How well do first-principles methods describe YAuSi (P63mc)?

### Lattice constant a
| source | value | notes |
|---|---|---|
| PBEsol | 4.249 Å | calculated |
| r2SCAN | 4.254 Å | calculated |
| experiment | 4.288 Å | single crystal, single-crystal diffractometry |

### Lattice constant c
| source | value | notes |
|---|---|---|
| r2SCAN | 7.909 Å | calculated |
| PBEsol | 7.628 Å | calculated |
| experiment | 7.546 Å | diffraction |

### Volume
| source | value | notes |
|---|---|---|
| AM05 | 19.89 Å³/atom | calculated |
| OFR2 | 20.19 Å³/atom | calculated |
| HSE06 | 20.31 Å³/atom | calculated |
| HISS+SOC | 20.4 Å³/atom | calculated |
| PBE | 20.75 Å³/atom | calculated |
| HSEsol | 19.74 Å³/atom | calculated |
| PBEsol | 19.94 Å³/atom | calculated |
| r2SCAN | 20.65 Å³/atom | calculated |
| MACE-MPA-0 (machine-learned potential) | 20.6 Å³/atom | calculated |
| PET-OMAD-S (machine-learned potential) | 20.09 Å³/atom | calculated |
| BEEF-vdW | 20.75 Å³/atom | calculated |
| rSCAN | 20.58 Å³/atom | calculated |
| experiment | 20.03 Å³/atom | diffraction |